DFT results

Within PBE, YScAlN3 (P3m1) is found to have an elastic Debye temperature θD of 695.4 K.

Fe7Co (P-6m2, hexagonal) was studied in r2SCAN+rVV10, where its magnetic moment equals 2.45 μB per atom.

Within PBE, Zn2Hg2S2TeSe (Pm, monoclinic) (under biaxial strain of -0.5% in the (001) plane) is found to have a mean atomic volume of 26.6 Å3/atom.

Within GFN1-xTB (tight binding), BC8 tin (at 2.5 GPa) is found to have a mean atomic volume of 28.8 Å3/atom. Measurements on Sn (I41/amd) at ambient pressure find a volume of 27.06 Å³/atom (298 K, diffraction).

WO3 (tungsten trioxide) (P-421m, tetragonal) (at 8 GPa) was studied in MACE-MPA-0 (machine-learned potential), where its H − H(P4/ncc) equals 21.36 meV/atom.

Sc3AlN4 (R-3m, rhombohedral) was studied in LAK (remark: doubtful: it includes the strain energy of another functional's geometry), where its ΔEf equals -1.84 eV per atom.

Within GLLB-SC, rhombohedral aluminum carbide (R-3m, rhombohedral) (+1.6% (0001) biaxial strain, out-of-plane dimension fixed) is found to have a hole effective mass mh* harmonically averaged over directions of 0.718 m_0.

GeO (germanium monoxide) (P4/nmm, tetragonal) was studied in HSEsol, where its theoretical Eg^dir equals 2.631 eV.

Within PBEsol, Zr2Ta3C5 (C2/m, monoclinic) is found to have a density of electronic states g(E) within roughly 0.2 eV on either side of the Fermi level of 0.295 states/eV per atom.

Within rigid-ion Morse (force field), Zr3Ge2O10 (I4/mmm, tetragonal) (at 1.5 GPa) is found to have a mean atomic volume of 10.2 Å3/atom.

MnNiP (P-62m, hexagonal) was studied in PBE, where its mean atomic volume equals 11.4 Å3/atom.

Within PET-OMAD-S+D3(BJ) (machine-learned potential), As3Sb (Pm, monoclinic) is found to have a minimum optical phonon frequency ω_min at the Γ point (imaginary modes negative) of 74.86 1/cm.

Zn3S2Se (P3m1, trigonal) (under biaxial strain of +4.5% in the (0001) plane) was studied in HSE06@PBE, where its theoretical band-gap energy equals 2.35 eV.

TiSiC2 (P3m1, trigonal) (under uniaxial strain of -1.6% in the [11-20] direction) was studied in PBEsol (remark: doubtful), where its effective mass of electrons equals 1.02 m_0.

Within PET-MAD-S 1.6 (machine-learned potential), BaCd2CTe (P3m1, trigonal) is found to have a mean atomic volume of 26.0 Å3/atom.

Within PBE, NaCrN2 (I-42d, tetragonal) (under biaxial strain of +0.8% in the (001) plane) is found to have an εzz (z normal to the (001) plane) of -0.922 %.

Within PBE, Ba3SrO2I4 (Cm) (-2.4% uniaxial strain along [010]) is found to have a mean atomic volume of 36.5 Å3/atom.

Within HSE06@PBE, a 2D sheet of CdI2 (cadmium iodide) (in-plane εxx = εyy = +3%) is found to have a theoretical band-gap energy of 3.50 eV.

KCu4In6 (P-6m2, hexagonal) was studied in LDA, where its minimum optical phonon frequency ω_min at the Γ point (imaginary modes negative) equals 50.79 1/cm.

cubic cesium lead bromide (under uniaxial strain of +3% in the [110] direction) was studied in r2SCAN (remark: without LO-TO splitting), where its highest Γ-point phonon frequency equals 92 1/cm.

Rb4CuSbBr3 (P-6m2, hexagonal) was studied in PBE, where its density equals 2.978 g cm⁻³, its average distance from each atom to its closest neighbor equals 3.302 Å, its cell length a equals 10.27 Å, its c-axis lattice parameter equals 4.684 Å and its mean distance d_avg of the 2 nearest atoms from the Sb site equals 2.342 Å.

Ti3Ta3Al2C4 (P3m1, trigonal) (under biaxial strain of -0.5% in the (10-10) plane) was studied in LDA, where its density of electronic states g(E) within roughly 0.4 eV on either side of the Fermi level equals 0.317 states/eV per atom.

Within LDA, willemite-II silicon nitride (I-43d, cubic) (+2% (001) biaxial strain, out-of-plane dimension fixed) is found to have a theoretical Eg^dir of 3.954 eV. In the lab, unstrained Si3N4 (c (cubic), Fd-3m) shows a band gap of 4.8 eV.

A 2D sheet of SnGeO4 (uniaxial strain εxx = +1.6%, x ∥ shortest lattice vector) was studied in PBE, where its EA equals 5.74 eV.

Within PBE, RbLaAsCl (R3m, rhombohedral) is found to have a mean atomic volume of 34.7 Å3/atom.

Within PBEsol, PtMn3 (Pm-3m, cubic) (remark: not the ground state) is found to have a stiffness matrix element C44 of 249.1 GPa, a maximum atom-resolved spin moment of 0.567 μ_B, a Poisson's ratio (Voigt–Reuss–Hill average) of 0.229, a polycrystalline longitudinal sound velocity of 6.542 km/s, a transverse sound velocity vt of the polycrystalline aggregate of 3.878 km/s and an elastic Debye temperature θD of 565.2 K. In the lab, PtMn3 (Pm-3m) shows an ordered moment of 3 μB (for Mn, give or take 0.3, at 77 K, by neutron diffraction, on a powder).

La2MnSiO6 (P-1, triclinic) was studied in PBE (remark: not the ground state), where its mean atomic volume equals 11.9 Å3/atom.

Within PET-OMat-S (machine-learned potential), SnMoS3Se (P3m1, trigonal) (remark: doubtful: it includes the strain energy of another functional's geometry) is found to have a ΔEf of -0.33 eV per atom.

InNO3 (R3m) was studied in PBE, where its mean atomic volume equals 17.9 Å3/atom.

Within PBE, Li2Au3F6 (C2/m) is found to have a ΔEf of -1.32 eV per atom.

Cd3S2Se (P2/m) (-1.6% biaxial strain in the (001) plane) was studied in PBE+rVV10L, where its density of electronic states g(E) within roughly 0.4 eV on either side of the Fermi level equals 0.094 states/eV per atom.

K3RbF4 (Cmmm, orthorhombic) was studied in PBE, where its bulk modulus K equals 28 GPa.